Crystal, Symmetry, Case, measured, Method, Calculated E_g (direct) [eV]
orthorhombic ZnSiN2, Pna21, "+2% biaxial strain in the (010) plane, other dimensions held", -, HSE06@PBE, 4.585
TeMoO6, "P21/m, monoclinic", -, -, B3LYP, 1.359
LaBi2O4Cl, "P4/mmm, tetragonal", -, "LaBi2O4Cl (P21/c): band gap = 2.79 eV (powder, optical absorption edge)", HSE, 2.652
MgS, "P63mc, hexagonal", "+3% biaxial strain in the (0001) plane, other dimensions held", -, HSE06@PBE, 4.070
w-AlN, -, +2.4% uniaxial strain along [0001], "unstrained AlN (hexagonal, P63mc): band gap = 6.0 eV", GW (G₀W₀@PBE), 5.628
HfTi3O8, C2/m, +0.8% uniaxial strain along [001], -, RPBE, 1.943
LuTlPI, R3m, -2.4% biaxial strain in the (0001) plane, -, GGA-PBEsol, 2.329
ordered Cd0.5Zn0.5Te, "P-4m2, tetragonal", -, -, WC, 0.822